DFT results

Formula & Symmetry & System & Functional & Remark & Result & experiment \\
\hline
Fe4PtPd2Ni3 & P4mm & - & r²SCAN+SOC & - & DOS near E_F (about ±0.2 eV) 0.724 states/eV per atom; maximum local spin moment 3.066 μB; largest orbital moment magnitude on any atom 0.053 μB & - \\
rhombohedral Ti2NbCo6Ni3 & R3m & +1% equibiaxial strain in (11-20) & DFT-LDA & - & DOS near E_F (about ±0.4 eV) 1.206 states/eV per atom & - \\
W2GaC & R-3m & - & SevenNet-0 (machine-learned potential) & doubtful: it relaxed to a cell whose proportions differ from the given one's by over 8% & V/N 13 Å3/atom & - \\
cubic Y3Ga5O12 & Ia-3d & - & HSE06 hybrid DFT & - & computed E_gap 5.4 eV & optical gap = 5.5 eV (295 K, absorption onset) \\
tetragonal Cu2CoGeTe4 & I-42m & - & DFT (PBEsol) & not the ground state & magnetic moment 0.2 μ_B/atom & - \\
orthorhombic FeCo6Pd & Pmm2 & - & OFR2 & doubtful: it includes the strain energy of another functional's geometry & E_f 0.1 eV per atom & - \\
LiUFe4Sb4 & Cmmm & - & DFT (PBEsol) & - & frequency of the lowest Γ-point optical mode (negative values denote imaginary frequencies) 72.04 1/cm & - \\
triclinic Fe4P5O13 & P-1 & - & DFT (PBEsol) & not the ground state; doubtful: the cells may be in different spin or electronic states, so their differences needn't come from the stated change & maximum local spin moment 3.704 μB & - \\
pyrite-type SiN2 & - & +2.4% equibiaxial strain in (001) & r2SCAN meta-GGA & doubtful & m_h* (harmonic average over directions) 0.710 m_0 & - \\
tetragonal MgPtPd2 & P4/mmm & - & r2SCAN meta-GGA & - & θ_D^el 288.5 K & - \\
orthorhombic CBrN & Pmmn & - & r²SCANh & - & computed E_gap 6.3 eV & - \\
rhombohedral Pb4ZnS5 & R-3m & keeping the Pb4CdS5 lattice & HSE06 hybrid DFT & - & mean nearest-neighbor separation 2.905 angstrom; mean Zn-site bond distance (CN = 6) 2.723 angstrom & - \\